Computed values

1. PbS, 2D form: PBE0@PBE calculated minimum direct band gap 2.734 eV
2. wurtzite GaN (space group P63mc): B3LYP calculated minimum direct band gap 3.381 eV; vs lab value: band gap = 3.4 eV (wurtzite, at Γ)
3. orthorhombic perovskite TiBaO3: GGA-PBE calculated minimum direct band gap 2.796 eV; vs lab value: TiBaO3 (tetragonal, P4mm): smallest direct gap = 3.05 eV (single crystal, 298 K, from k^2 extrapolation, optical absorption edge)
4. GeSi3O8 (space group P3m1): HSE06@PBE calculated minimum direct band gap 6.656 eV
5. HgZnSSe (space group R3m): PW91 calculated minimum direct band gap 0.249 eV
6. InGaZnO4 (space group R3m), -1.5% biaxial strain in the (0001) plane: PBE+D4 calculated minimum direct band gap 1.084 eV; vs lab value: unstrained InGaZnO4 (R-3m): band gap = 3.5 eV (single crystal)
7. monoclinic In3ScBi2N6 (space group C2, monoclinic): HSE calculated minimum direct band gap 1.155 eV
8. SiO2 (space group C2/c), +1.6% biaxial strain in the (010) plane: AM05 calculated minimum direct band gap 5.664 eV; vs lab value: unstrained SiO2 (P42/mnm): optical gap = 8.75 eV (single crystal, 290 K, optical absorption threshold)